Compound & Space group & System & Method & Remark & Volume [Å³/atom] & experimental value \\
\hline
orthorhombic perovskite barium titanate & - & at a pressure of 9 GPa & rigid-ion Morse (force field) & doubtful & 12.2 & BaTiO3 (Amm2) at ambient pressure: volume 12.87 Å³/atom (diffraction) \\
MnFe₂CoB₂ & No. 8 & -0.8% (001) biaxial strain & PBE & - & 8.8 & - \\
W₄Pt₃ & No. 107 & - & PBE & - & 15.8 & - \\
ilmenite sodium antimonate & - & -0.5% (0001) biaxial strain & PET-OMat-S (machine-learned potential) & - & 13.5 & unstrained NaSbO3 (R-3): volume 12.92 Å³/atom (diffraction) \\
Cs₆CoZnCl₁₀ & No. 121 & uniaxial [110] strain of -2.4% & PBEsol & - & 32.7 & - \\
W2MoO9 & P4/mmm & at 6 GPa & MACE-MPA-0 (machine-learned potential) & - & 14.0 & - \\
alumina (Al₂O₃) & No. 148 & - & MACE-MPA-0 (machine-learned potential) & - & 9.2 & Al2O3 (R-3c): volume 8.49 Å³/atom (diffraction) \\
Ag₂Cu₃Cl₄Br & No. 160 & - & MACE-MPA-0 (machine-learned potential) & - & 23.3 & - \\
Na5Cl4Br & R-3m & - & PET-OMat-S (machine-learned potential) & - & 24.0 & - \\
Rb₂DyCuCl₆ & No. 225 & - & SevenNet-l3i5 (machine-learned potential) & - & 28.2 & - \\
LaLuAl₂O₆ & No. 164 & - & r2SCAN & - & 12.2 & - \\
Na₃F₂Cl & No. 71 & Imm2 atomic arrangement & PET-MAD-S 1.6 (machine-learned potential) & - & 15.6 & - \\
SnSiC₂ & No. 186 & P3m1-ordered, unlike-pair fraction 50% & SevenNet-l3i5 (machine-learned potential) & - & 13.2 & - \\
GaAl4P5 & Cm & -2% biaxial strain in the (001) plane & PBEsol & - & 19.9 & - \\
rock-salt strontium oxide & - & - & TPSS & - & 17.4 & volume 17.01 Å³/atom (diffraction) \\
Sr₂HfRuO₆ & No. 87 & +1% (001) biaxial strain & PBEsol & - & 12.9 & - \\